DFT results

Q: What does r2SCAN give for a (1 0 1)-oriented surface of ZnGa2SiAs4 (I-42m)?
A: The surface energy γ is 0.94 J/m².

Q: What does r2SCAN give for a (1 0 1)-oriented surface of Y3TaO7 (C222_1)?
A: The surface energy γ is 0.94 J/m².

Q: What does HSE06+D3 give for Li2Al2Te3Se (C2)?
A: The formation enthalpy is -0.90 eV atom⁻¹.

Task: estimate the r²SCAN+rVV10 result for K2Pt2Te (Fmmm).
Answer: crystallographic density Dx 7.13 g cm⁻³, formation energy ΔEcp relative to the most competing phases 375 meV/atom, cohesive energy 3.67 eV atom⁻¹ and D(EF) 0.16 per eV per atom

Q: What does PBEsol give for Rb3YTeO6 (R-3c)?
A: The volume is 18.1 Å3/atom.

Q: What does DD-r²SCANH with spin-orbit coupling give for Li2BaAl2O2N2 (P4/m)?
A: The difference between the lowest direct and fundamental band gaps (E_dir − Eg) in DD-r2SCANH is 0.00 eV.

Task: estimate the r2SCAN result for CoNiBeGe (F-43m).
Answer: K0 193 GPa

Q: What does RPBE give for a (0 0 1)-oriented surface of U3As5S (Pmmn)?
A: The energy of hydrogen adsorption with the revised Perdew–Burke–Ernzerhof (RPBE) functional is 0.29 eV, the *OH adsorption energy ΔE from RPBE is -0.45 eV and the RPBE ΔΔE_ads (H − OH) is 0.74 eV.

Task: estimate the r²SCAN+U+rVV10 result for Ba6Ca2La6AgW6O36 (P-1).
Answer: crystallographic density Dx 7.31 g cm⁻³ and formation energy ΔEcp relative to the most competing phases 19 meV/atom

Task: estimate the r2SCAN result for a neutral W monovacancy in CaLa2Y2W2O12 (C2/m) (at the W-rich extreme).
Answer: formation energy 3.82 eV

Q: What does r²SCAN+rVV10 give for BiO(HCO3) (C2/m)?
A: The formation enthalpy is -1.39 eV atom⁻¹.

Task: estimate the r²SCAN+rVV10 result for RbTlBi2Se4 (R-3m).
Answer: crystallographic density Dx 6.94 g cm⁻³, formation energy ΔEcp relative to the most competing phases 0 meV/atom and cohesive energy 3.08 eV atom⁻¹

Task: estimate the r2SCAN result for FeNi2Zn (I4/mmm).
Answer: crystallographic density Dx 8.65 g cm⁻³, formation energy ΔEcp relative to the most competing phases 13 meV/atom, cohesive energy 4.03 eV atom⁻¹ and D(EF) 0.29 per eV per atom

Q: What does r²SCAN+rVV10 give for CdSc2Te4 (Fd-3m)?
A: The formation enthalpy is -1.17 eV atom⁻¹.

Task: estimate the HSE06 result for Zr2O3Se (P2_1).
Answer: calculated Eg 3.63 eV

Task: estimate the r²SCAN+rVV10 result for Cs4AsF3 (Cmcm).
Answer: formation enthalpy -2.29 eV atom⁻¹

Q: What does r2SCAN give for a neutral N monovacancy in Al38VN39 (P31m) (at the N-rich extreme)?
A: The formation energy is 4.75 eV.

Task: estimate the r2SCAN result for La15Cu16InO16S16 (I4mm).
Answer: volume 16.8 Å3/atom

Task: estimate the an estimate of Ce³⁺'s light (PBEsol ΔSCF and a learned potential's force constants, scaled to measurement) result for LiLaAlPN4 (I-4).
Answer: estimated photon energy of 5d → 4f emission from trivalent cerium 2.39 eV

Q: What does the study of a defect in HSE06 (with r²SCAN+rVV10's lattice and size correction) give for a H interstitial defect in Al4BiSb3 (I-42m)?
A: The donor level below the CBM (HSE06) is 0.99 eV, the acceptor transition level of the defect above the valence band maximum (HSE06) is 0.53 eV, the HSE06 trap depth of the deepest defect level, relative to the nearest band edge is 0.53 eV and the HSE06 ΔE_form(H_i, q = +1) at the top of the valence band with the chemical potential taken from H2 gas is 1.28 eV.

Task: estimate the r2SCAN result for Li2PbCd13Se16 (I-42m).
Answer: magnetization M 0.00 μ_B/atom

Q: What does r2SCAN give for MoRh2 (Cmcm)?
A: The K0 is 293 GPa.

Q: What does r2SCAN give for SrRhGe3 (P4/nmm)?
A: The K0 is 67 GPa.

Task: estimate the r2SCAN result for a (0 0 1)-oriented surface of Y3Ni2 (C2/m).
Answer: workfunction 3.37 eV

Task: estimate the r²SCAN+D4 result for a (0001)-oriented surface of hexagonal Sb2Te (P-3m1).
Answer: surface energy γ 0.17 J/m²

Q: What does r2SCAN give for Mg3Mo2F12 (P-42_1m)?
A: The highest magnetic moment on any atom is 1.67 μB, the saturation magnetic polarisation Js is 0.00 T and the ferromagnetic stabilization energy relative to the lowest competing magnetic order is -11 meV per magnetic atom.

Task: estimate the band alignment in G0W0 (on r²SCAN's bands) result for the (101) surface of HgF2·H2O (Pnma).
Answer: quasiparticle ionisation energy (IE) from G_0W_0 10.33 eV and electron affinity χ of the lowest-energy surface from G_0W_0 5.69 eV

Task: estimate the r2SCAN result for TbNiRhAs2 (P4/nmm) (remark: 4f moments left out).
Answer: magnetization M 0.00 μ_B/atom

Q: What does r²SCAN+D4 give for Hg2OCl2 (P2_1/c)?
A: The magnetization M is 0.00 μ_B/atom.

Q: What does r²SCAN+rVV10 give for a (0 0 1)-oriented surface of Mg4Sc5In3S16 (P2) (remark: may be polar)?
A: The surface energy γ is 0.88 J/m².

Task: estimate the r2SCAN result for Bi4Si3O12 (I-43d).
Answer: Wulff-averaged surface energy 0.87 J/m², flatness of the equilibrium crystal habit 1, elongation of the equilibrium crystal shape 1, equilibrium crystal shape (ECS) sphericity Ψ 0.93 and formation energy ΔEf for a 5 nm crystallite -2.079 eV atom⁻¹

Task: estimate the HSE06 result for Sr9Ta5TeO24 (P1).
Answer: magnetization M 0.00 μ_B/atom